Simulation summary

tetragonal WRuN (P4/nmm) (+2.4% uniaxial deformation along [100], cell otherwise fixed) was studied in r²SCAN, where its calculated electronic band gap equals 0.00 eV.
Within HSE06, monoclinic W3MoSe4Te3S (Pm) ([100], [010] shear strain component = +3.38%) is found to have a calculated electronic band gap of 1.12 eV.
Al3Ge2 (P4/mbm) was studied in MS2, where its calculated electronic band gap equals 0.00 eV.
orthorhombic In2AlAs2Sb (Imm2) was studied in AM05 (remark: doubtful: so small a gap may close between the k-points), where its calculated electronic band gap equals 0.04 eV.
orthorhombic HfTaNbVO8 (Cmm2) was studied in GGA-PBE, where its calculated electronic band gap equals 0.00 eV.
In experiments on unstrained CdCl2 (R-3m), the band gap is 6.4 eV (single crystal, near-normal-incidence reflectance). rhombohedral CdCl2 (cadmium chloride) (R-3m) (biaxial ε∥ = -1.5%, (0001) plane) was studied in r2SCAN+D3(BJ), where its calculated electronic band gap equals 4.23 eV.
trigonal InAl2P3 (P3m1) was studied in AM05, where its calculated electronic band gap equals 1.25 eV.
As measured, Ba2BiTaO6 (R-3) has a band gap of 3.2 eV (film, 40 nm, optical absorption). Ba2BiTaO6 (R-3) (+0.8% biaxial strain in the (0001) plane) was studied in B3LYP+D3(BJ)-ATM, where its calculated electronic band gap equals 4.02 eV.
Within HSE06@PBE, orthorhombic SnGeSi2O8 (Pmmm) (+1.6% strain applied along the [010] axis) is found to have a calculated electronic band gap of 4.15 eV.
tetragonal ScTaO4 (scandium tantalate) (P-4m2) (pressurized to 4.5 GPa) was studied in GW (G0W0 from PBE), where its calculated electronic band gap equals 3.99 eV.
double perovskite MgPb2TeO6 (Fm-3m) was studied in AM05, where its calculated electronic band gap equals 2.64 eV.
Experimentally, unstrained SiO2 (quartz, P3121) has a band gap of 9.0 eV (approximate). Within HSE06@PBE, α-quartz silica (P3221) (-1.2% strain applied along the [0001] axis) is found to have a calculated electronic band gap of 7.55 eV.
Within r²SCAN, rhombohedral CuSbOS (R3m) (pressurized to 8 GPa) is found to have a calculated electronic band gap of 0.81 eV.
trigonal HgHfCO (P3m1) was studied in HSE06@PBE, where its calculated electronic band gap equals 0.96 eV.
rhombohedral CdHgZn3S5 (R3m) (biaxial ε∥ = -0.75%, (11-20) plane) was studied in LDA, where its calculated electronic band gap equals 0.61 eV.
Within HSE06@PBE, rhombohedral ordered Cd0.5Zn0.5Te (R3m) (biaxial ε∥ = +2%, (0001) plane) is found to have a calculated electronic band gap of 1.23 eV.
Within HSE06@PBE, tetragonal YGaN2 (P-4m2) is found to have a calculated electronic band gap of 1.49 eV.
Within GGA-PBE, tetragonal PdHgPb4 (I422) (+1% strain applied along the [001] axis) is found to have a calculated electronic band gap of 0.00 eV.
Within GGA-PBEsol, orthorhombic YSc4N5 (Immm) (biaxial ε∥ = +1.6%, (001) plane) is found to have a calculated electronic band gap of 0.00 eV.
A 2D sheet of GeP (germanium phosphide) (strained -1.2% along both in-plane axes) was studied in HSE06@PBE, where its calculated electronic band gap equals 2.30 eV.
Within PBE0, trigonal ordered Cd0.5Zn0.5S (P3m1) is found to have a calculated electronic band gap of 3.20 eV.
monoclinic Y2Al3BN6 (Cm) (pressurized to 3 GPa) was studied in HSEsol, where its calculated electronic band gap equals 3.31 eV.
Within PBE+D3(BJ), orthorhombic In3AsSb2 (Imm2) is found to have a calculated electronic band gap of 0.00 eV.
Within r²SCAN, tetragonal Na2Mn2PAs (P4mm) (AFM, alternating (110) planes) is found to have a calculated electronic band gap of 0.36 eV.
Within GGA-PBEsol, tetragonal ordered Mg0.5Cd0.5Te (I-42d) (+3% strain applied along the [001] axis) is found to have a calculated electronic band gap of 1.44 eV.
cubic Mg3Cu3Bi4 (P-43m) was studied in GGA-PBE, where its calculated electronic band gap equals 0.00 eV.
Within GFN1-xTB (tight binding), a 2D sheet of NbSe2 (niobium diselenide) (uniaxial ΔL/L0 = +1% along the in-plane direction orthogonal to a shortest lattice vector) is found to have a calculated electronic band gap of 0.00 eV.
Within GGA-PBEsol, HfZrC2 (R-3m) (+4.5% shear strain between [1-100] and [0001]) is found to have a calculated electronic band gap of 0.00 eV.
As measured, ZnTe (zinc blende, F-43m) has a band gap of 2.25 eV. ZnTe (P6422) was studied in GW (G0W0 from PBE), where its calculated electronic band gap equals 0.85 eV.
Experiment gives unstrained MoN (phase not stated) a band gap of 0 eV (a metal, no gap). MoN (P63/mmc) (-2.4% biaxial strain in the (0001) plane, other dimensions held) was studied in optB88-vdW, where its calculated electronic band gap equals 0.00 eV.
orthorhombic AlB7N8 (Fmm2) was studied in PBE+D3(BJ), where its calculated electronic band gap equals 3.61 eV.
Within LDA, Ni3Sn2Bi2 (Cm) (-3% biaxial strain in the (010) plane, other dimensions held) is found to have a calculated electronic band gap of 0.00 eV.